DFT results

Experimentally, BaCoO3 (P-6m2) has a volume of 13.11 Å³/atom (diffraction). We ran r²SCAN on 2H-barium cobaltate and found that its mean atomic volume is 13.0 Å3/atom.